DFT results

## Mg2FeVO6 (P4/mmm)
MACE-MPA-0 (machine-learned potential) results
volume: 11 Å³/atom

## InGa$_3$P$_4$ (P3m1, No. 156)
GW (G0W0 from PBE) results
calculated band gap: 1.5 eV

## WC-type NbN (P-6m2)
PBE results
formation energy: -1.2 eV/atom
expt.: NbN (phase not stated): formation enthalpy = -237.7 kJ/mol (298 K)

## NbP (P$\bar{6}$m2, No. 187), +1% biaxial strain in the (0001) plane
SCAN results
density of states within about 0.2 eV of the Fermi level: 0.234 states/eV per atom
mean Fermi velocity: 3.508 10⁵ m/s
energy relative to the unstrained cell: 2.645 meV/atom
mean in-plane stress, positive in tension: 2.844 GPa

## Sr2CuAsO6 (Fm-3m)
PBEsol results
density: 6.023 g/cm³
mean distance to the nearest neighbour: 2.042 Å
lattice constant a: 7.673 Å
mean distance from the As site to its 6 nearest neighbours: 1.859 Å

## LiCl (P63mc), +1.5% shear strain between [0001] and [11-20]
LDA results
energy relative to the unstrained cell: 0.126 meV/atom
shear stress: 0.145 GPa

## Hf3TiO8 (C222)
r2SCANh results
calculated band gap: 4.3 eV

## In$_4$P$_3$Cl$_3$ (P$\bar{1}$, No. 2)
optB88-vdW results
density of states within about 0.2 eV of the Fermi level: 0.359 states/eV per atom

## Bi2AsSb3Se4Te5, sheet, +1.2% uniaxial strain along a shortest lattice vector
LDA results
energy relative to the unstrained cell: 0.873 meV/atom
uniaxial stress, positive in tension: 0.797 N/m

## MoSeTe (P6$_3$mc, No. 186), +1.5% biaxial strain in the (0001) plane, other dimensions held
GLLB-SC results
calculated band gap: 1.1 eV

## PbSiGe$_2$ (P$\bar{4}$m2, No. 115)
PBEsol results
density of states within about 0.2 eV of the Fermi level: 0.115 states/eV per atom

## AlSb (F$\bar{4}$3m, No. 216), -3% uniaxial strain along [111]
LDA results
volume: 28 Å³/atom
expt.: unstrained AlSb (F-43m): volume = 28.86 Å³/atom (diffraction)

## Pb2ZrTiO6 (I4mm), +0.5% uniaxial strain along [001]
PBE results
remark: doubtful
electron effective mass: 0.95 m_e

## Ga$_2$Al$_3$BN$_6$ (P3m1, No. 156)
LDA results
calculated band gap: 3.2 eV

## Ge3Sc2Se3Te3 (C2/m)
PBE results
lattice constant a: 12.78 Å
lattice constant b: 5.785 Å
lattice constant c: 8.143 Å
density: 5.333 g/cm³
mean distance to the nearest neighbour: 2.786 Å
β of the conventional cell: 106.4 °

## WCrO$_6$, 2D slab, +2% biaxial strain in its plane
PBE results
calculated smallest direct gap: 1.154 eV